Calculated properties

Crystal, Space group, Case, Functional, Remark, Result, expt.
tetragonal TaTiW6, "P4/mmm, No. 123", -, MACE-MPA-0 (machine-learned potential), -, bulk modulus 314 GPa, -
tetragonal MgMoCu2, "P4/mmm, No. 123", -, DFT (r2SCAN), -, elastic Debye temperature 398.9 K, -
tetragonal In3GaN4, "I-42m, No. 121", +1% (001) biaxial strain, hybrid DFT (HSE06), -, calculated band gap 0.91 eV, -
PbO2, I4/m, -, CHGNet 0.3.0 (machine-learned potential), -, volume 18.4 Å³ per atom, PbO2 (P42/mnm): volume 13.87 Å³/atom (diffraction)
rhombohedral Ga5N2P2As, "R3m, No. 160", -, PET-OMat-S (machine-learned potential), -, lowest optical phonon at the zone centre (negative if imaginary) 48.68 cm⁻¹, -
monoclinic In2AlPSb2, "Cm, No. 8", P = 2 GPa, hybrid DFT (HSE06), without LO-TO splitting, highest zone-center phonon 428 cm⁻¹, -
Sn4S6SeTe, R3m, -, PET-OMat-S (machine-learned potential), -, formation energy -0.33 eV per atom, -
Ti3CuAl2, P4/mmm, -, HSE12, without LO-TO splitting, highest zone-center phonon 313 cm⁻¹, -
MgAl3, I4/mmm, on the lattice of VAl3, OFR2, -, density of states within about 0.2 eV of the Fermi level 0.342 states/eV per atom; mean Fermi velocity 12.65 10⁵ m/s, -
Hg2SnGeP4, I-4, -, hybrid DFT (HSE06), -, volume 23.8 Å³ per atom, -
tetragonal ZrTa2Ru3, "P4/mmm, No. 123", -, DFT-PBEsol, -, formation energy -0.40 eV per atom, -
cubic Mg3HgTe4, "P-43m, No. 215", P = 4 GPa, WC, -, volume 31.0 Å³ per atom, -